Calculated properties

tetragonal Pt₄CuAl₁₀ in I4/mmm, No. 139, ε_[110] = +2.4%, uniaxial by PBE => density of electronic states g(E) within roughly 0.4 eV on either side of the Fermi level 0.370 states/eV per atom, energy relative to the unstrained structure 2.625 meV per atom, uniaxial stress (+ tensile, − compressive) 2.002 GPa
hexagonal ordered Ta₀.₅Nb₀.₅N in P-6, No. 174 by LAK (remark: doubtful) => density of electronic states g(E) within roughly 0.4 eV on either side of the Fermi level 0.108 states/eV per atom
tetragonal Nb₂RuCo in P4/mmm, No. 123 by vdW-DF-cx => density of electronic states g(E) within roughly 0.4 eV on either side of the Fermi level 1.062 states/eV per atom, maximum spin magnetic moment on a single atom 1.177 Bohr magnetons
hexagonal Zr₄AlN₃ in P6₃/mmc, No. 194, at a pressure of 10 GPa by LDA => density of electronic states g(E) within roughly 0.4 eV on either side of the Fermi level 0.241 states/eV per atom
monoclinic PdN₆H₁₂O₄ in C2/m, No. 12, same cell size and shape as NiN₆H₁₂O₄ by rev-vdW-DF2 (remark: doubtful: the cells may be in different spin or electronic states, so their differences needn't come from the stated change) => density of electronic states g(E) within roughly 0.4 eV on either side of the Fermi level 0.263 states/eV per atom
orthorhombic VTaGe₄ in Pmc2₁, No. 26, ε_[001] = +2%, uniaxial by PBEsol => density of electronic states g(E) within roughly 0.4 eV on either side of the Fermi level 0.564 states/eV per atom, energy relative to the unstrained structure 3.552 meV per atom, uniaxial stress (+ tensile, − compressive) 3.889 GPa
hexagonal Ga₃V₃P₈ in P-6, No. 174 by RPBE => density of electronic states g(E) within roughly 0.4 eV on either side of the Fermi level 0.426 states/eV per atom
orthorhombic Au₄In₇Sb in Amm2, No. 38, at a pressure of 3 GPa by rVV10 => density of electronic states g(E) within roughly 0.4 eV on either side of the Fermi level 0.314 states/eV per atom
trigonal PbSiGe₂ in P3m1, No. 156, biaxial ε_∥ = +1.6%, (0001) plane by PBE => density of electronic states g(E) within roughly 0.4 eV on either side of the Fermi level 0.170 states/eV per atom, energy relative to the unstrained structure 4.182 meV per atom, direction-averaged in-plane stress σ_ip (positive for tension) 1.547 GPa
RuFe2Pt in P4/mmm, +0.5% biaxial strain in the (001) plane by PBEsol => density of electronic states g(E) within roughly 0.4 eV on either side of the Fermi level 1.011 states/eV per atom, maximum spin magnetic moment on a single atom 2.527 Bohr magnetons, energy relative to the unstrained structure 0.289 meV per atom, direction-averaged in-plane stress σ_ip (positive for tension) 1.067 GPa
hexagonal Ta₅NbN₆ in P-6, No. 174 by BLYP => density of electronic states g(E) within roughly 0.4 eV on either side of the Fermi level 0.136 states/eV per atom
CuMnSb in I-4m2 by rSCAN => density of electronic states g(E) within roughly 0.4 eV on either side of the Fermi level 0.188 states/eV per atom, maximum spin magnetic moment on a single atom 4.212 Bohr magnetons; vs measured: CuMnSb (F-43m): ordered moment 3.9 μB (for Mn, at a low temperature, by neutron diffraction, on a powder and a single crystal)